Task: estimate the GGA-PBE result for NbNO in I4₁md (under 4 GPa).
Answer: atomic volume 13.1 Å³ per atom
When NbNO (P21/c) at ambient pressure is measured, the volume is 10.65 Å³/atom (diffraction).